First-principles data

According to DFT (r2SCAN), barium hexatitanate in P1̄, triclinic has a shear modulus of 70 GPa and an elastic modulus of 180 GPa.
According to r2SCAN+rVV10, SrCu2GeSe4 in Ama2 has a cell volume per atom of 23 A^3/atom.
According to r2SCAN+rVV10, Zn₂Cd₃TeS₄ in Imm2, orthorhombic has a K0 of 61 GPa.
At the DFT (r2SCAN) level, AcLuO₃ in Pnma, orthorhombic shows a K0 of 149 GPa.
At the band alignment (HSE06, as a correction to r2SCAN) level, the (12-1) surface of LaY3Sc4O12 in Pm shows an E_CBM − E_CBM(GaN) at the HSE06 level of 2.12 eV, a HSE06 VBO for holes coming from GaN of 0.87 eV and a HSE06 limiting barrier height from GaN at the most stable surface of 0.87 eV.
According to DFT (r2SCAN), a (010)-oriented Mo₅GdO₈ surface in P2₁/c, monoclinic has a surface energy γ of 1.5 J m-2.
At the DFT (r2SCAN) level, a (013)-oriented TlPd₂ surface in Pnma, orthorhombic shows a surface energy γ of 0.9 J m-2.
According to hybrid DFT (HSE06), Ta₆Ca₄O₁₉ in I23, cubic has a magnetization M of 0.0 μ_B/atom.
According to r2SCAN+rVV10, a (001)-oriented Zr₃SiO₈ surface in I4̄2m, tetragonal has a surface energy γ of 1.6 J m-2.
According to r2SCAN+rVV10, In₂Bi₂Se₅ in P3m1, trigonal has a K0 of 31 GPa.
According to RPBE, W₃Nb₂Ta₄ in P3̄m1, trigonal has a ΔE_ads(CO) at the RPBE level of -2.029 eV.
According to RPBE, a (103)-oriented Ti₂HfN₃ surface in Immm, orthorhombic has an adsorption energy of atomic oxygen at the GGA-RPBE level of -0.892 eV.
According to hybrid DFT (HSE06), AlMg₂CuSe₄ in I4̄2m, tetragonal has a calculated E_gap of 2.7 eV.
According to DFT-PBEsol, V₄SiC₂ in Cmcm, orthorhombic (compare: mixture) has a PBEsol equilibrium volume of 10.67 A^3/atom and a PBEsol formation energy of -0.612 eV per atom.
At the hybrid DFT (HSE06) level, Ca2YW2O8(AsO4) in I41/a shows a cell volume per atom of 13 A^3/atom. When Ca2YW2O8(AsO4) (I41/a) is measured, the volume is 12.41 Å³/atom (293 K, diffraction).
According to RPBE, a (001)-oriented In₆Ba₁₁O₃ surface in I4/mcm, tetragonal has an adsorption energy of atomic nitrogen at the GGA-RPBE level of -0.46 eV.